{"formula": "tetragonal Mg2HgZnSe4", "sg": "I-42m, No. 121", "xc": "PET-OMat-S (machine-learned potential)", "mean atomic volume [Å3/atom]": 26.9}
{"formula": "ZrAgAl", "sg": "P63/mmc", "xc": "PET-MAD-S 1.6 (machine-learned potential)", "mean atomic volume [Å3/atom]": 18.6}
{"formula": "hexagonal ZrPtAl", "sg": "P-62m, No. 189", "xc": "PBEsol", "mean atomic volume [Å3/atom]": 17.4}
{"formula": "Ba4Bi2O", "sg": "I4mm", "xc": "SevenNet-0 (machine-learned potential)", "mean atomic volume [Å3/atom]": 38.9}
{"formula": "tetragonal CdHg2Zn2Se5", "sg": "I-4m2, No. 119", "xc": "r2SCAN+D4", "mean atomic volume [Å3/atom]": 26.2}
{"formula": "monoclinic Ta2Nb2SeS11", "sg": "Pm, No. 6", "xc": "rev-vdW-DF2", "mean atomic volume [Å3/atom]": 18.8}
{"formula": "monoclinic Zr4MoW3Si4", "sg": "C2/m, No. 12", "xc": "PET-MAD-S 1.6 (machine-learned potential)", "mean atomic volume [Å3/atom]": 17.1}
{"formula": "orthorhombic Sc2HfNiCu2Al3", "sg": "Amm2, No. 38", "xc": "r2SCAN+rVV10", "mean atomic volume [Å3/atom]": 16.0}
{"formula": "tetragonal Cs2Ca2AsSb", "sg": "P4mm, No. 99", "xc": "r2SCAN", "mean atomic volume [Å3/atom]": 40.5}
{"formula": "Ca5Zn4Ge", "sg": "P4/mmm", "xc": "PET-OMat-S (machine-learned potential)", "mean atomic volume [Å3/atom]": 24.9}
{"formula": "hexagonal MnFe5", "sg": "P6/mmm, No. 191", "xc": "MEAM (force field)", "mean atomic volume [Å3/atom]": 12.0}
{"formula": "rhombohedral CoPd3Se6", "sg": "R-3, No. 148", "xc": "r2SCAN+rVV10", "mean atomic volume [Å3/atom]": 19.2}
{"formula": "trigonal Rb3K3Cd6AsP5", "sg": "P31m, No. 157", "xc": "PET-OMat-S (machine-learned potential)", "mean atomic volume [Å3/atom]": 30.5}
{"formula": "monoclinic Ca2LaYAl4Si4", "sg": "C2/m, No. 12", "xc": "PBEsol", "mean atomic volume [Å3/atom]": 21.3}
{"formula": "tetragonal Ta2Al", "sg": "I4_1/amd, No. 141", "xc": "r2SCAN+SOC", "mean atomic volume [Å3/atom]": 17.1}
{"formula": "orthorhombic Y3CTe", "sg": "Cmcm, No. 63", "xc": "PBEsol", "mean atomic volume [Å3/atom]": 22.6}
{"formula": "hexagonal MgCu3Zn2", "sg": "P6_3/mmc, No. 194", "xc": "PBEsol", "mean atomic volume [Å3/atom]": 13.4}
{"formula": "tetragonal Pt2Pd3Cu", "sg": "P4/mmm, No. 123", "xc": "r2SCAN", "mean atomic volume [Å3/atom]": 14.5}
{"formula": "rhombohedral RuPtAl4", "sg": "R-3m, No. 166", "xc": "PBEsol", "mean atomic volume [Å3/atom]": 16.9}
{"formula": "monoclinic Cr8Co", "sg": "C2/m, No. 12", "xc": "PBEsol", "mean atomic volume [Å3/atom]": 11.1}
{"formula": "SrV2O6", "sg": "C2/m", "xc": "PET-OMAD-S+D3(BJ) (machine-learned potential)", "mean atomic volume [Å3/atom]": 12.5, "expt.": "SrV2O6 (Pnma): volume = 12.49 Å³/atom (diffraction)"}
{"formula": "orthorhombic B2NP", "sg": "Pmn2_1, No. 31", "xc": "r2SCAN+D3(BJ)-ATM", "mean atomic volume [Å3/atom]": 8.6}
{"formula": "orthorhombic Ta3NbGa2", "sg": "Amm2, No. 38", "xc": "PET-OMAD-S (machine-learned potential)", "mean atomic volume [Å3/atom]": 16.8}
{"formula": "orthorhombic ZrPd2Cu", "sg": "Pmmn, No. 59", "xc": "MACE-MPA-0 (machine-learned potential)", "mean atomic volume [Å3/atom]": 16.0}